Simulation summary

HSE06+D3 predicts that Hg$_{3}$C$_{2}$H$_{2}$ [No. 199] has a calculated minimum direct energy gap of 3.91 eV, a density of 3.42 g/cm³ and a ΔE vs. competing phases of 782 meV/atom.

r2SCAN+rVV10 gives Si2O3ClF [R3m] a calculated difference between the minimum direct gap and the fundamental band gap of the freestanding monolayer of 0.04 eV, a monolayer ionization potential of 8.66 eV, a vacuum level offset ΔE$_{vac}$ between the two sides of an isolated layer of 0.54 eV, a calculated bandgap difference ΔE$_{g}$ (isolated layer minus bulk crystal) of 0.56 eV and an areal magnetization of an isolated monolayer of 0 μB per nm².

DFT (PBE) predicts that BiEuPt [No. 62] has a highest magnetic moment on any atom of 6.73 μB, a spontaneous magnetization of 0.00 T, a Fermi-level spin polarization magnitude of 0.0 % and an E(lowest non-FM order) − E(FM) of -10 meV per magnetic atom.

r2SCAN+rVV10 predicts that RbAgS2 [P4/mbm] has a density of 4.11 g/cm³ and an atomization energy per atom of 3.09 eV/atom.

r2SCAN+rVV10 predicts that rubidium tetrachloroplatinate [No. 123] has a magnetization M of 0.00 μ_B/atom.

r2SCAN+rVV10 predicts that Ag$_{2}$F$_{4}$Pd [No. 123] has a density of 6.42 g/cm³ and an atomization energy per atom of 3.29 eV/atom.

r2SCAN meta-GGA gives In$_{2}$ScSn [No. 139] (no spin) a heat of formation of -0.36 eV/atom.

r2SCAN+rVV10 gives F$_{3}$Na$_{3}$O$_{3}$Te [No. 146] a V/N of 13.1 Å3/atom.

r2SCAN meta-GGA gives CsF$_{5}$Pd$_{2}$ [No. 74] a V/N of 17.2 Å3/atom. In experiments on it, the volume is 17.03 Å³/atom (diffraction).

r2SCAN meta-GGA gives AgReO4 [I41/amd] a heat of formation of -1.37 eV/atom. Measurements on AgReO4 (I41/a) find a formation enthalpy of -176 kcal/mol (298 K).

r2SCAN meta-GGA predicts that KLaO$_{3}$Pd [No. 12] has a density of 5.73 g/cm³ and a ΔE vs. competing phases of -14 meV/atom.

r2SCAN+rVV10 predicts that Cu2LuGdSe4 [Pc] has a calculated energy gap of 1.21 eV.

HSEsol gives Ga$_{2}$GeSe$_{6}$Sr [No. 1] a heat of formation of -0.90 eV/atom.

r2SCAN+U predicts that CoCs$_{2}$O$_{3}$ [No. 5] (remark: the magnetic order is undecided) has a magnetization M of 0.50 μ_B/atom.

DFT (PBEsol) predicts that BiMnVO5 [P-1] has a V/N of 13.7 Å3/atom.

r2SCAN meta-GGA predicts that zircon-type YAsO4 [I41/amd] has a heat of formation of -2.62 eV/atom.

r2SCAN meta-GGA gives Pt$_{5}$Sc$_{2}$UZr$_{2}$ [No. 63] a density of 12.63 g/cm³, a ΔE vs. competing phases of 28 meV/atom, an atomization energy per atom of 6.48 eV/atom and a DOS at the Fermi level of 0.81 per eV per atom.

r2SCAN meta-GGA predicts that F$_{5}$O$_{2}$Pb$_{2}$V [No. 2] has a density of 6.81 g/cm³ and an atomization energy per atom of 4.66 eV/atom.

r2SCAN meta-GGA predicts that Cs3(N3)Se [P-421m] has a V/N of 34.4 Å3/atom.

r2SCAN meta-GGA gives Hg2FeF5 [I-4] a calculated minimum direct energy gap of 2.98 eV.

r2SCAN meta-GGA gives anticotunnite magnesium silicide a calculated energy gap of 0.00 eV. In the lab, Mg2Si (antifluorite, Fm-3m) shows a band gap of 0.77 eV (0 K, indirect).

HSE06 hybrid DFT predicts that hydrated lime [No. 164] has a V/N of 11.2 Å3/atom. As measured, Ca(OH)2 (P-3m1) has a volume of 11.04 Å³/atom (diffraction).

r2SCAN meta-GGA gives Ni$_{3}$S$_{6}$V$_{2}$ [No. 148] a heat of formation of -0.80 eV/atom.

DFT (PBE) predicts that Mg$_{3}$Nb$_{6}$O$_{11}$ [No. 164] has a heat of formation of -2.43 eV/atom.

r2SCAN+U gives CuF$_{6}$NaNi [No. 149] a V/N of 12.3 Å3/atom.

r2SCAN+rVV10 gives F$_{2}$ORu [No. 36] a density of 5.50 g/cm³, a ΔE vs. competing phases of 13 meV/atom and an atomization energy per atom of 4.50 eV/atom.

r2SCAN+U gives sodium hexafluoronickelate(III) [No. 12] a calculated minimum direct energy gap of 0.88 eV.

r2SCAN meta-GGA gives Cs$_{2}$O$_{3}$Pt [No. 71] a V/N of 22.0 Å3/atom.

HSE06 hybrid DFT predicts that Rb2NaGaAs2 [Ibam] has a calculated energy gap of 1.52 eV.

r2SCAN meta-GGA gives trimanganese silicide [No. 194] a heat of formation of -0.21 eV/atom. As measured, Mn3Si (Fm-3m) has a formation enthalpy of -25.6 kcal/mol (298 K).

r2SCAN+U fit to orders predicts that Cl$_{4}$MgMn [No. 43] (transition: Néel) has a Curie-Weiss temperature from energy mapping of -65 K, a spin-wave bandwidth (total-energy mapping method) of 5 meV and a spin-wave velocity (total-energy mapping) of 2.3 km s⁻¹.

r2SCAN meta-GGA gives LiO$_{2}$Tl [No. 10] a magnetization M of 0.00 μ_B/atom.